First-principles data

We ran PBEsol on ordered Ta1.5Nb0.5C [P21/m] and found that its mean atomic volume is 13.7 Å3/atom.

When GaB2As3 [P3m1] (fixed AlB2As3 cell) is calculated with MS2, the calculated band gap is 0.38 eV.

When Ba3CoRhO6 [C2/c] is calculated with PBE+U, the ΔEf is -2.30 eV per atom.

We ran r2SCAN on Ti6GaPb [P-6m2] (uniaxial strain ∥ [11-20]: +2%) and found that its mean atomic volume is 17.4 Å3/atom.

When GeSi3O8 [Pmmm] (at 5 GPa) is calculated with PBEsol, the hole effective mass (harmonic mean over directions) is 1.226 m0.

We ran r2SCAN on V2H [I41/amd] (-3% equibiaxial strain in (001)) and found that its lattice constant a is 5.678 Å, its lattice constant c is 6.812 Å, its crystallographic density Dx is 6.225 g/cc, its average nearest-neighbor distance is 1.826 Å, its minimum first-shell distance around V is 1.826 Å and its first-shell V bond distance (max.) is 1.826 Å. In the lab, unstrained V2H (β1, tetragonal, I41/amd) shows a = 6.035 Å (neutron diffraction).

When Pt2Co2SiTi3 [Pm] is calculated with PET-OMat-S (machine-learned potential), the B0 is 177 GPa.

We ran HSE06 on Sc2InAlN4 [P2/m] (-0.5% equibiaxial strain in (001)) and found that its calculated band gap is 2.58 eV.

We ran PW91 on L12 Ni3Mn [Pm-3m] and found that its calculated band gap is 0.00 eV. Measurements on it find a band gap of 0 eV (ordered fcc, metallic, no gap).

We ran LDA on MnCu2 [Pnma] and found that its total magnetic moment per atom is 0.00 μB per atom.

We ran HSEsol on ordered WSe1.5Te0.5 [Pmc21] (remark: doubtful: it includes the strain energy of another functional's geometry) and found that its energy difference ΔE with respect to the Pmn21 ordered configuration is -1.464 meV per atom.

When Pd4Au3Ag2Sn3 [P-3m1] is calculated with rSCAN, the DOS within ~0.4 eV of EF is 0.376 states/eV per atom.

When RuCo3Si4 [R3] is calculated with PBEsol, the crystallographic density Dx is 7.209 g/cc, the average nearest-neighbor distance is 2.307 Å, the lattice constant a is 6.319 Å, the lattice constant c is 7.797 Å and the average of the 13 shortest interatomic distances from the Ru site is 2.586 Å.

We ran PBEsol on C3Si [P-4m2] (+1% equibiaxial strain in (001)) and found that its lowest zone-center optical phonon frequency (negative if imaginary) is 469.0 cm-1 and its ε∞ (isotropic average) is 7.185.

We ran PBE+D3 on vacancy-ordered double perovskite Cs2SnI6 (-0.5% equibiaxial strain in (110)) and found that its lowest zone-center optical phonon frequency (negative if imaginary) is 18.79 cm-1.

We ran PBE on SrLa2SnO6 [R32] and found that its crystallographic density Dx is 5.291 g/cc, its average nearest-neighbor distance is 2.173 Å, its lattice constant a is 6.229 Å, its lattice constant c is 16.25 Å and its average of the 6 shortest interatomic distances from the La site is 2.450 Å.

We ran rVV10 on SnGe7SSe7 [Pm] (uniaxial [001] strain of +1.5%, laterally clamped) (remark: doubtful) and found that its CBM effective mass is 0.32 m0.

We ran r2SCAN on AgSn [P63/mmc] and found that its crystallographic density Dx is 8.120 g/cc, its average nearest-neighbor distance is 2.837 Å, its lattice constant a is 4.382 Å, its lattice constant c is 5.574 Å and its shortest interatomic distance involving Sn is 2.888 Å.

We ran SCC-DFTB (tight binding) on hcp Ag (uniaxial strain ∥ [0001]: -1%) and found that its DOS within ~0.2 eV of EF is 0.353 states/eV per atom, its mean carrier speed at the Fermi energy is 10.69 10⁵ m/s, its energy relative to the unstrained structure is 0.439 meV per atom and its applied uniaxial stress (σ > 0 for tension) is -0.856 GPa.

We ran PET-OMat-S (machine-learned potential) on zinc-blende CdSe [F-43m] and found that its mean atomic volume is 29.9 Å3/atom. Experiment gives CdSe (P63mc) a volume of 28.05 Å³/atom (diffraction).

When Cs4TiGeCl12 [R-3m] (pressure: 8 GPa) is calculated with r2SCAN+D3(BJ) (remark: doubtful), the hole effective mass (harmonic mean over directions) is 1.199 m0.

We ran optB88-vdW on Cd2Zn2S3Te [P3m1] and found that its ΔEf is -0.67 eV per atom.

When PI3 [R-3] (uniaxial strain ∥ [1-100]: -1%) is calculated with MACE-MPA-0+D3(BJ) (machine-learned potential) (remark: doubtful: it relaxed to a cell whose proportions differ from the given one's by over 8%), the mean atomic volume is 32.9 Å3/atom.

We ran MACE-MPA-0 (machine-learned potential) on LaBiAl2O6 [P4/mmm] and found that its G_VRH is 113.7 GPa, its VRH-averaged elastic modulus E is 286.2 GPa, its C11 is 316.1 GPa, its C12 is 137.1 GPa, its C13 is 137.7 GPa and its C33 is 316.5 GPa.

When Zn4GeSiO8 [I-4] is calculated with PBEsol, the mean atomic volume is 11.7 Å3/atom.

When WMoO6 [P4cc] (at 5 GPa) is calculated with SevenNet-0 (machine-learned potential), the mean atomic volume is 13.4 Å3/atom.

We ran MS2 on NiPS3 [C2/m] and found that its calculated direct band gap is 1.879 eV. Measurements on it find an optical gap of 1.8 eV (roughly, the onset of absorption above weak d–d peaks, between 10 and 400 K, by spectroscopic ellipsometry, on a single crystal).

When CsHgSb [P63/mmc] is calculated with PBE+D3(BJ) (remark: doubtful), the C44 is 13.38 GPa, the Voigt-Reuss-Hill Poisson ratio ν_VRH is 0.233, the aggregate compressional wave velocity VP is 2.665 km/s, the polycrystalline shear wave velocity is 1.572 km/s and the ΘD (elastic) is 153.4 K.

We ran PET-MAD-S 1.6 (machine-learned potential) on Mg2Zn2Se3Te [P3m1] and found that its lowest zone-center optical phonon frequency (negative if imaginary) is 36.20 cm-1.

We ran PET-MAD-S 1.6 (machine-learned potential) on ZnSiN2 [R3m] and found that its G_VRH is 98.29 GPa, its VRH-averaged elastic modulus E is 250.7 GPa, its C11 is 347.9 GPa, its C12 is 112.5 GPa, its C13 is 95.45 GPa and its C33 is 369.6 GPa.

When Hf2ZrWN4 [P2/m] is calculated with PET-OMat-S (machine-learned potential), the mean atomic volume is 11.4 Å3/atom.

We ran PBE on 1T-PdTe2 (pressure: 1.5 GPa) and found that its mean atomic volume is 25.0 Å3/atom. Experiment gives PdTe2 (P-3m1) at ambient pressure a volume of 23.90 Å³/atom (113 K, diffraction).